First-principles data

optB86b-vdW gives rock-salt RbI (Fm-3m) a speed of sound for longitudinal waves of 2.32 km/s, a shear sound velocity of 1.25 km/s and a T_Debye of 103 K. As measured, RbI (Fm-3m) has a longitudinal speed of sound of 2.25 km/s (at 298 K), a transverse speed of sound of 1.198 km/s (298 K) and a Debye temperature of 115 K (calorimetric, fit at T near theta/2).
HSE06+D3 predicts that laurite (RuS₂) has a unit cell dimension a of 5.542 Å. Experiment gives it a = 5.607 Å (pyrite).
HSE06 with spin-orbit coupling gives orthorhombic BaHgSe₂ (Pmc2₁) (based on the r²SCAN-rVV10 crystal structure) a theoretical minimum vertical gap between the valence and conduction bands of 1.53 eV. Experiment gives BaHgSe2 (Pmc21) a band gap of 1.56 eV (optical diffuse reflectance spectroscopy).
OFR2 predicts that tetragonal ZrAl₃ has a formation energy of -0.5 eV/atom. In the lab, it shows a formation enthalpy of -206 kJ/mol (at 298 K, by solution calorimetry).
BEEF-vdW gives TaMn2 (P63/mmc) a formation energy of -0.2 eV/atom. As measured, it has a formation enthalpy of -43.51 kJ/mol (C14 Laves, MgZn2-type, high-temperature direct synthesis calorimetry).
BEEF-vdW predicts that zinc-blende ZnS (F-43m) has a theoretical minimum vertical gap between the valence and conduction bands of 2.07 eV. When it is measured, the band gap is 3.54 eV (sphalerite, 298 K).
PBE0 predicts that orthorhombic MgTe₂O₅ (Pbcn) has a V/N of 15 Å³ per atom. In the lab, it shows a volume of 14.44 Å³/atom (295 K, diffraction).
B3LYP predicts that tetragonal BiOBr (P4/nmm) (remark: it relaxed far from the starting structure) has a theoretical band-gap energy of 3.7 eV. Experimentally, it has a band gap of 2.7 eV (matlockite, indirect, approximate value).